Computed values

1. TaOsSb, (110)-oriented slab, thickness ≈ 13 Å, indices referred to the ordered cell, P substituted for the outermost Sb: HSE06 computed band gap 0.00 eV
2. Ti₂RuNiGe₂ in Pmn2₁: HSE06 computed band gap 0.00 eV
3. NaAcTe2, (11-20) film, about 9 Å thick ({110} on the underlying cubic axes), with Bi for the outermost Ac: r²SCAN computed band gap 1.41 eV
4. V₃AgS₆ in R3̄, (112̄0) surface, 10.9 Å slab: r²SCAN computed band gap 0.00 eV
5. Zr4RhGe in I422: r²SCAN+SOC computed band gap 0.00 eV
6. MgPtIn in I4mm, (110) surface, 14.7 Å slab: WC computed band gap 0.00 eV
7. Hf4SnGe in P4/mcc: HSE06 computed band gap 0.00 eV
8. CaPS₃ in C2/m, two-dimensional crystal, 2-layer stack: MS-B86bl computed band gap 3.04 eV
9. Hf₂Co₂Au in P4/mbm, (100) surface, 10.4 Å slab: HSE06 computed band gap 0.00 eV
10. Ti₂MoGe₂ in P4/mbm, (101) surface, 12.3 Å slab: r²SCAN computed band gap 0.00 eV
11. Mg₈SiGe₃O₁₆ in Pm: BLYP+D3(BJ) computed band gap 3.96 eV
12. TaPdTe5 in Cmcm, sheet, 1 layer: r²SCAN+D3(BJ) computed band gap 0.00 eV [experiment: bulk TaPdTe5 (layered orthorhombic, Cmcm): band gap 0 eV (metallic, no gap)]
13. Cs₂SeF₄Cl₂ in I4/m, (101) surface, 5.8 Å slab: r²SCAN computed band gap 3.29 eV
14. Sc₂PtPd in Fm3̄m, (110) surface, 6.9 Å slab: HSE06 computed band gap 0.00 eV
15. Ni2AgAl3 in P4/mmm, (110) surface, 8.1 Å film: HSE06 computed band gap 0.00 eV
16. Li2PtO3 in C2/m, (010) surface, 4.5 Å film: HSE06 (remark: doubtful: the run may have ended in a false, metastable or unconverged electronic or spin state) computed band gap 0.00 eV [experiment: bulk Li2PtO3 (C2/m): band gap 2.3 eV (UV-visible reflectance)]
17. Ag₂ZnAsSe₄ in I4̄: HSE06 computed band gap 0.00 eV
18. Ni₂CuAl in I4/mmm, (100) surface, 5.6 Å slab: r²SCAN+rVV10 computed band gap 0.00 eV
19. TiNiSnS₃ in P2₁/m: HSE06 computed band gap 0.00 eV
20. CoPt₄Ni₄ in I4/mmm: LDA (VWN) computed band gap 0.00 eV
21. TaRu₃Al₂ in P4/mmm, (110) surface, 6.5 Å slab: HISS+SOC computed band gap 0.00 eV
22. Rh₄PdAl₅ in P4/mmm: HSE06 computed band gap 0.00 eV
23. RbLiZnO₂ in I4̄m2, (100) surface, 7.0 Å slab: PBEsol+D3(BJ) computed band gap 1.80 eV
24. Na₂AuCoO₄ in Amm2, (010) surface, 5.4 Å slab: HISS (remark: not the ground state) computed band gap 3.02 eV
25. In5GaP2Sb4 in Cm: r²SCAN computed band gap 0.00 eV
26. AgSn in I4/m, (110) surface, 15.0 Å slab: r²SCAN+D3(BJ) computed band gap 0.00 eV
27. Ca2BiS in R-3m: PBEsol computed band gap 0.00 eV
28. LaNbSi3 in P63/mmc, (11-20) surface, 9.3 Å film: HSE06 computed band gap 0.00 eV
29. BaPdIn in P2₁3: PBEsol computed band gap 0.00 eV
30. 4H-PbI₂ in P6₃mc, two-dimensional crystal, 2-layer stack: r²SCAN+D3(BJ) computed band gap 2.86 eV [experiment: PbI2 (P63mc): optical gap 2.58 eV (nanostructure, 3 layers, 3 nm, 4 K, exciton photoluminescence peak wavelength)]
31. VPt₃Zn₂, (110)-oriented slab, ~8 Å thick ({110} of the parent tetragonal lattice), outermost Pt replaced by Pd: HSE06 computed band gap 0.00 eV
32. MgLaRhGe2 in I-4m2, (100) surface, 8.3 Å film: HSEsol computed band gap 0.00 eV